Calculated properties

## orthorhombic intermetallic LaNiIn$_{4}$ (#63)
PBE results
atomic volume: 23.5 Å3/atom
experiment: volume = 22.78 Å³/atom (diffraction)

## orthorhombic GaAl$_{2}$N$_{3}$ (gallium aluminum nitride) (#36), shear strain of +1.5% between the [010] and [100] directions
PBEsol results
reciprocal of the direction-averaged inverse hole effective mass: 0.689 m0
elastic strain energy: 0.886 meV atom⁻¹
tangential stress: 1.754 GPa

## trigonal ordered CdS$_{0.75}$Se$_{0.25}$ (#156), biaxial ε$_{∥}$ = -0.5%, (0001) plane
PBE results
remark: doubtful
static dielectric constant: 10.4

## cubic titanium orthosilicate (TiSiO$_{4}$) (#216)
PBEsol results
electron effective mass m*: 3.60 m0

## 1T-hafnium(IV) selenide (#164)
PBEsol results
calculated band gap E$_{g}$: 0.20 eV
experiment: band gap = 1.13 eV (1T octahedral layered)

## CdCl2-type NiCl2 (R-3m), +1% biaxial strain in the (0001) plane
r2SCAN+rVV10 results
lattice parameter a: 3.479 angstrom
lattice constant c: 16.99 angstrom
calculated density: 3.626 g/cm³
mean nearest-neighbour distance: 2.396 angstrom
shortest bond length from Ni to its first coordination sphere: 2.396 angstrom
distance from nickel to the furthest atom in its first coordination sphere: 2.396 angstrom
experiment: unstrained NiCl2 (R-3m): a = 3.47 Å; unstrained NiCl2 (hexagonal, R-3m): density = 3.55 g/cm³ (298 K)

## trigonal InAlAsSb (#156)
MACE-MPA-0 (machine-learned potential) results
ΔH$_{f}$: -0.18 eV per atom

## ScMnCo (Imma)
SevenNet-0 (machine-learned potential) results
remark: not the ground state
ΔH$_{f}$: -0.31 eV per atom